DFT results

YAl$_{3}$Hf$_{2}$N$_{4}$ (space group No. 8) by BEEF-vdW => electronic density of states near the Fermi level (within about 0.4 eV) 0.317 states/eV per atom, enthalpy of mixing ΔH$_{mix}$ from the R$\bar{3}$m end members Al$_{2}$HfN$_{2}$ and Y$_{2}$HfN$_{2}$ 57.27 meV atom⁻¹
Cd$_{3}$Se$_{2}$Te (space group No. 156) by PET-OMat-S (machine-learned potential) (remark: without LO-TO splitting) => highest-frequency Γ mode without LO–TO splitting 179 1/cm
Ni$_{2}$SnSb (space group No. 187), under biaxial strain of -1.2% in the (0001) plane by AM05 => electronic density of states near the Fermi level (within about 0.2 eV) 0.475 states/eV per atom, mean Fermi velocity ⟨v$_{F}$⟩ 6.638 10⁵ m/s, E$_{strained}$ − E$_{unstrained}$ 3.071 meV atom⁻¹, mean in-plane stress (negative in compression) -2.575 GPa
ZrPtGa (space group No. 194) by PET-MAD-S 1.6 (machine-learned potential) (remark: without LO-TO splitting) => highest-frequency Γ mode without LO–TO splitting 253 1/cm
CaMg$_{2}$Ag$_{3}$ (space group No. 123) by optPBE-vdW => electronic density of states near the Fermi level (within about 0.2 eV) 0.398 states/eV per atom
ZrS3 (space group P21/m), -2.4% biaxial strain in the (001) plane by HSE06+D3(BJ) => calculated direct gap E$_{g}$,dir 1.763 eV; vs experiment: unstrained ZrS3 (ZrSe3 type, P21/m): smallest direct gap = 2.57 eV (single crystal, E perpendicular to b, optical absorption)
Li8Po3Te (space group Pm-3m) by PBEsol => electron effective mass 0.34 m_0
ordered Al$_{0.25}$Ga$_{0.75}$P$_{0.75}$Sb$_{0.25}$ (space group No. 156) by PET-MAD-S 1.6 (machine-learned potential) => C$_{44}$ 35.77 GPa, ν$_{H}$ 0.254, Vickers hardness (empirical model) 6.269 GPa, longitudinal sound velocity v$_{l}$ (polycrystalline) 5.476 km s⁻¹, speed of sound (shear waves, polycrystal) 3.145 km s⁻¹, θ$_{D}$^el 369.5 K
ordered PdNi$_{2}$Zn$_{0.5}$Cd$_{2.5}$ (space group No. 139), under 1.5 GPa by PBEsol (remark: without LO-TO splitting) => highest-frequency Γ mode without LO–TO splitting 240 1/cm
Zr$_{2}$TiNi (space group No. 123) by LDA (remark: without LO-TO splitting) => highest-frequency Γ mode without LO–TO splitting 258 1/cm
CaMg$_{2}$Bi$_{2}$ (space group No. 164) by r²SCAN => atomic volume 30 A^3/atom; vs experiment: volume = 29.76 Å³/atom (diffraction)
BaBiO$_{2}$I (space group No. 63) by r²SCAN => atomic volume 26 A^3/atom; vs experiment: volume = 24.69 Å³/atom (diffraction)